{"formula": "La4O4S3", "sg": "Amm2", "xc": "r2SCAN meta-GGA", "ΔHf [eV per atom]": -3.15}
{"formula": "Hf2ReAl", "sg": "Fm-3m", "xc": "r2SCAN, intrinsic part, bands filled at 300 K", "σSH (r2SCAN, spin ∥ spin current) [ħ/e S/cm]": 0, "intrinsic spin Hall conductivity calculated with r²SCAN [ħ/e S/cm]": -310}
{"formula": "AgMgBeAlTe4", "sg": "I-4", "xc": "r2SCAN+rVV10", "total magnetic moment per atom [μB per atom]": 0.00}
{"formula": "HfTiO4", "sg": "P21", "xc": "r2SCAN meta-GGA", "ΔHf [eV per atom]": -3.49, "measured": "HfTiO4 (orthorhombic alpha-PbO2 type, disordered, Pbcn): formation enthalpy = -2034 kJ/mol (powder, 298 K, oxide-melt solution calorimetry with tabulated oxide enthalpies)"}
{"formula": "La3Mg", "sg": "P4/mmm", "xc": "r2SCAN meta-GGA", "mass density [g/cm3]": 5.20, "energy above the convex hull of competing phases [meV/atom]": 4, "energy of cohesion [eV per atom]": 3.45, "electronic density of states at the Fermi level N(EF) [per eV per atom]": 0.87}
{"formula": "full-Heusler Rh2MnPb", "xc": "G₀W₀@PBEsol", "τe at 2 eV (G₀W₀, PBEsol starting point) [fs]": 4.0, "hot-electron inelastic scattering length at 2 eV by G0W0 starting from PBEsol [nm]": 1.9, "hot-electron inelastic scattering length at 5 eV by G0W0 starting from PBEsol [nm]": 1.0, "G0W0/PBEsol hot-hole lifetime at 2 eV [fs]": 6.0, "hole inelastic mean free path at 2 eV (G0W0 on top of PBEsol) [nm]": 1.1, "majority-to-minority electron IMFP ratio λ↑/λ↓ at 2 eV from G₀W₀ with a PBEsol starting point": 5.6}
{"formula": "La3Al2I4", "sg": "P21/m", "xc": "r2SCAN meta-GGA", "V/N [Å3/atom]": 38.0}
{"formula": "Y3AlO", "sg": "Pm-3m", "case": "spin-orbit: if heavy", "xc": "r2SCAN meta-GGA", "logarithmic average phonon frequency ω_log [meV]": 18.1, "defect-free London length λL calculated with r2SCAN, including the spin-orbit correction if any [nm]": 59, "ξ_clean (r²SCAN, incl. spin-orbit coupling correction, if any) [nm]": 686, "electron–phonon coupling constant times mean square phonon energy (r2SCAN, including any spin–orbit correction) [meV²]": 261}
{"formula": "TiMo2 (01-12) surface", "sg": "P-3m1", "xc": "r2SCAN meta-GGA", "specific surface energy [J/m2]": 2.73}
{"formula": "MgZrSb2O8", "sg": "Immm", "xc": "r2SCAN meta-GGA", "ΔHf [eV per atom]": -2.36}
{"formula": "PbV2O5", "sg": "Pmmn", "xc": "r2SCAN+U", "largest local moment [μB]": 0.72, "saturation magnetisation μ_0M_s [T]": 0.00, "energy change from FM to the most stable non-FM ordering [meV per magnetic atom]": -8}
{"formula": "SrBrF3", "sg": "P-6m2", "xc": "PBE0", "total magnetic moment per atom [μB per atom]": 0.00}
{"formula": "epsilon-Bi2O3", "sg": "Pccn", "xc": "DD-RSH-CAM with spin-orbit coupling", "calculated smallest vertical gap relative to the band gap Eg, both from DD-RSH-CAM [eV]": 0.00}
{"formula": "Ca2Cu3Zn8Al6", "sg": "R-3m", "xc": "phonons alone in r2SCAN, at 300 K", "r2SCAN electron mean free path at 300 K [nm]": 15.2}
{"formula": "WO3", "sg": "R3m", "xc": "HSE06 hybrid DFT", "calculated Eg^dir [eV]": 4.47, "measured": "WO3 (P21/c): smallest direct gap = 3.5 eV (direct optical gap, photoelectrochemical)"}
{"formula": "KVCl6", "sg": "C2/c", "xc": "r2SCAN, of the electrons alone, at long wavelengths", "n": 2.425, "optical birefringence": 0.221}
{"formula": "Ni3SiO6", "sg": "R3", "xc": "r2SCAN+U", "shear modulus G [GPa]": 121, "Young modulus [GPa]": 307}
{"formula": "SrGa2N2", "sg": "R-3m", "xc": "HSE06 hybrid DFT", "calculated Eg^dir [eV]": 1.77}
{"formula": "TaRe2B", "sg": "Pnma", "xc": "r2SCAN meta-GGA", "mass density [g/cm3]": 17.92, "energy above the convex hull of competing phases [meV/atom]": 20, "energy of cohesion [eV per atom]": 7.78, "electronic density of states at the Fermi level N(EF) [per eV per atom]": 0.26}
{"formula": "Sc6O5", "sg": "C2/m", "xc": "anisotropic Eliashberg theory in r2SCAN", "anisotropic Migdal–Eliashberg critical temperature Tc calculated with r²SCAN [K]": 9.2}
{"formula": "Cs2Pb2O3", "sg": "I213", "case": "temperature: 300", "xc": "Boltzmann equation in r2SCAN", "directionally averaged lattice contribution to the thermal conductivity at 300 K (DFT, r2SCAN) [W m⁻¹ K⁻¹]": 0.79, "smallest principal value of the lattice thermal conductivity tensor at 300 K from the Boltzmann transport equation with r²SCAN [W m⁻¹ K⁻¹]": 0.79, "max/min LTC anisotropy at 300 K (DFT-r2SCAN + BTE)": 1.00, "mean ratio of phonon line width to phonon frequency at 300 K (DFT-BTE, r2SCAN) [%]": 6.42, "coherence fraction κC/(κP + κC) at 300 K from r2SCAN BTE calculations [%]": 23.21}
{"formula": "NiGe2O5", "sg": "R3", "xc": "r2SCAN+U", "shear modulus G [GPa]": 66, "Young modulus [GPa]": 173}
{"formula": "InS9", "sg": "P-3", "xc": "HSEsol", "calculated Eg^dir [eV]": 3.01, "mass density [g/cm3]": 2.33, "energy above the convex hull of competing phases [meV/atom]": 91}
{"formula": "Ta3Ru2", "sg": "R-3m", "xc": "DFT (PBEsol)", "mass density [g/cm3]": 15.64, "energy above the convex hull of competing phases [meV/atom]": 33, "electronic density of states at the Fermi level N(EF) [per eV per atom]": 0.81}